[PET-OMAD-S (machine-learned potential)] La4N2Se3 (No. 15): min. optical phonon freq. at Γ (imag. as negative) = 51.65 1/cm
[PET-OMat-S (machine-learned potential)] Au5Ge (No. 12): V/N = 18 A^3/atom
[PET-OMat-S (machine-learned potential)] NiO (No. 166), -3% axial strain in the [1-100] direction: V/N = 9 A^3/atom; vs experiment: unstrained NiO (Fm-3m): volume = 9.08 Å³/atom (diffraction)
[r²SCAN] Sb2O5 (No. 15): calculated lowest direct bandgap = 1.403 eV
[WC] Hf2N2S (No. 71), keeping the Hf2N2Se lattice: calculated E_gap = 2.0 eV
[r2SCAN+SOC] ZnAg2Br4 (No. 82): formation enthalpy = -0.8 eV per atom
[PET-OMat-S (machine-learned potential)] Al5AsSb4 (R3m), +3% uniaxial strain along [1-100], other dimensions held: strain energy per atom = 7.426 meV/atom, uniaxial stress σ (positive in tension) = 2.681 GPa
[HSE06] Co2SrGeP (No. 107): calculated E_gap = 0.0 eV
[PET-OMat-S (machine-learned potential)] In5PAs2Sb2 (Imm2): θ_D from the mean sound velocity = 218.1 K
[GGA-PBEsol] GaYO2S (No. 99): V/N = 15 A^3/atom
[GGA-PBEsol] CaGeIn4S8 (No. 160): electronic DOS in a window of about ±0.4 eV centered on the Fermi energy = 0.132 states/eV per atom
[r²SCAN] TaLaO4 (No. 36), (010) in-plane biaxial strain of -1.2% (remark: without LO-TO splitting): highest Γ-point phonon frequency = 835 1/cm; vs experiment: unstrained TaLaO4 (P21/c): highest zone-centre phonon = 832 cm⁻¹ (polycrystal, 97.5% dense, infrared reflectivity fit)
[vdW-DF-cx] CdAg2SiSe3Te (No. 8), (100) in-plane biaxial strain of +3%: calculated lowest direct bandgap = 0.271 eV
[r2SCAN+D3(BJ)-ATM] V4InSiC2 (P-6m2): electronic DOS in a window of about ±0.2 eV centered on the Fermi energy = 0.589 states/eV per atom
[rev-vdW-DF2] Ga4TeSe2S (No. 6) (remark: doubtful: it includes the strain energy of another functional's geometry): formation enthalpy = -0.5 eV per atom
[PET-OMAD-S (machine-learned potential)] Zn2AuZr (No. 216) (remark: without LO-TO splitting): highest Γ-point phonon frequency = 191 1/cm